Computed values

Crystal  Symmetry  Case  Theory  Remark  Volume [Å³ per atom]  measured
Al2Rh3Pt3  Pmmm, no. 47  -  PET-OMat-S (machine-learned potential)  -  14.5  -
Pt2SnSe6  C2/m, no. 12  -  r2SCAN+rVV10  -  23.6  -
hcp Cu  -  -  HSE03  -  12.0  Cu (Fm-3m): volume = 11.81 Å³/atom (diffraction)
PbRhTiLi  F-43m, no. 216  -  PET-OMat-S (machine-learned potential)  -  16.4  -
CoPb2TeO6  R-3, no. 148  -  GGA-PBEsol  -  12.7  CoPb2TeO6 (Fm-3m): volume = 12.82 Å³/atom (diffraction)
BiAuTe  C2/c, no. 15  biaxial ε_∥ = +0.8%, (001) plane  HSE  -  29.9  -
HfU2  P6/mmm, no. 191  -  LDA+SOC  -  19.2  -
Ge2Pb9C5  R3m, no. 160  -  GGA-PBEsol  -  21.5  -
GaV2B  P6_3/mmc, no. 194  -  r²SCAN  -  12.3  -
Nb2Na2Se3S  P3m1, no. 156  -  r²SCAN  -  19.7  -
TaRu2Al5  I4/mmm  -  r2SCAN+rVV10  -  14.7  -
W2HfO8  P-3m1, no. 164  biaxial ε_∥ = +1%, (0001) plane  rev-vdW-DF2  -  16.0  -
TaMg2N3  C2/c, no. 15  -1.5% [010] uniaxial strain  r²SCAN  -  12.2  -
Au3PSe4  I-42m, no. 121  -  vdW-DF  -  28.2  -
HfMnRhFe  P4/nmm  -  GGA-PBEsol  -  14.1  -
Se  Cmme, no. 67  external pressure of 4.5 GPa  r2SCAN+rVV10  doubtful: the cell's symmetry or starting geometry may have kept it from a lower structure  22.3  Se (P21/c) at ambient pressure: volume = 29.81 Å³/atom (299 K, diffraction)